crystal, space group, experimental value, theory, remark, result
rock-salt MgS, -, "a = 5.2 Å (cubic, 298 K)", revPBE, -, lattice parameter a 5.270 Å
chalcopyrite ZnGeAs2, I-42d, "a = 5.672, c = 11.153 Å (chalcopyrite, 298 K)", HSE06, -, lattice parameter a 5.701 Å; c 11.209 Å
L21 Pd2TiIn, -, a = 6.365 Å, HSE06+D3, -, lattice parameter a 6.294 Å
8H hexagonal perovskite LiBa4Ta3O12, -, "a = 5.802, c = 19.085 Å (8H perovskite)", r2SCAN+D4, -, lattice parameter a 5.787 Å; c 19.102 Å
trigonal EuCd2P2, P-3m1, "a = 4.325, c = 7.177 Å (trigonal CaAl2Si2-type, 298 K, XRD)", rev-vdW-DF2, -, lattice parameter a 4.331 Å; c 6.996 Å
monoclinic Tl2Te, C2/c, -, vdW-DF2, it relaxed far from the starting structure, lattice parameter a 17.091 Å; lattice parameter b 9.643 Å; c 33.251 Å; β 100.37 degrees
cubic CaF2, Fm-3m, a = 5.463 Å, LDA, -, lattice parameter a 5.326 Å
monoclinic Cs2CO3, P21/c, -, r2SCAN+D3, -, lattice parameter a 6.074 Å; lattice parameter b 10.092 Å; c 8.178 Å; β 97.52 degrees
half-Heusler HfNiSn, F-43m, "a = 6.08 Å (half-Heusler, MgAgAs type)", OFR2, -, lattice parameter a 6.045 Å
CsCl-type ScAg, -, a = 3.412 Å (diffraction), r2SCAN0, -, lattice parameter a 3.419 Å
C40 CrSi2, P6222, a = 4.42 Å (γ hP9), revTPSS, -, lattice parameter a 4.363 Å; c 6.309 Å
monoclinic CuF2, P21/c, "a = 3.294, b = 4.568, c = 5.358 Å (4.2 K, neutron powder diffraction, on the paper's own axes)", B3LYP, -, lattice parameter a 3.416 Å; lattice parameter b 4.600 Å; c 5.357 Å; β 119.91 degrees
monoclinic Na2ZnGe2S6, Cc, -, PBE0, -, lattice parameter a 7.412 Å; lattice parameter b 12.480 Å; c 11.675 Å; β 102.59 degrees
Na3VB6O13, P212121, "a = 7.736, b = 10.188, c = 12.57 Å (273 K, diffraction, on the paper's own axes)", RPBE, it relaxed far from the starting structure, lattice parameter a 7.885 Å; lattice parameter b 10.472 Å; c 13.257 Å
cubic Laves phase YbAl2, -, a = 7.884 Å (powder XRD), revPBE+D3, -, lattice parameter a 7.725 Å
BaY2CuO5, Pnma, "a = 12.181, b = 5.658, c = 7.132 Å (diffraction, on the paper's own axes)", LDA, -, lattice parameter a 11.958 Å; lattice parameter b 5.564 Å; c 7.016 Å
monoclinic WAl4, Cm, -, AM05, -, lattice parameter a 5.236 Å; lattice parameter b 17.646 Å; c 5.191 Å; β 99.87 degrees
orthorhombic Pb4V2O4(Se2O5)(SeO3)4, Fdd2, "a = 12.215, b = 25.029 Å (single crystal, 296 K, single-crystal X-ray diffraction, on the paper's own axes)", r2SCAN+D3, -, lattice parameter a 12.265 Å; lattice parameter b 24.684 Å; c 12.956 Å
B20 MnSi, P213, a = 4.56 Å (cubic), r2SCAN+D4, -, lattice parameter a 4.541 Å
orthorhombic Ru2Si3, Pbcn, "a = 10.991, b = 8.905, c = 5.495 Å (diffraction, on the paper's own axes)", HSE06, -, lattice parameter a 10.998 Å; lattice parameter b 8.900 Å; c 5.505 Å
monoclinic Pb3Bi(PO4)3, Cc, -, r²SCAN, -, lattice parameter a 10.427 Å; lattice parameter b 14.722 Å; c 9.016 Å; β 125.27 degrees
rhombohedral KBO2, R-3c, "a = 12.79, c = 7.33 Å", SCAN, -, lattice parameter a 12.722 Å; c 7.167 Å
rock-salt RbCl, Fm-3m, "a = 6.581 Å (NaCl structure, 300 K)", vdW-DF3-opt2, -, lattice parameter a 6.535 Å
europium iron garnet (Eu3Fe5O12), -, a = 12.497 Å (diffraction), r2SCAN+rVV10, -, lattice parameter a 12.436 Å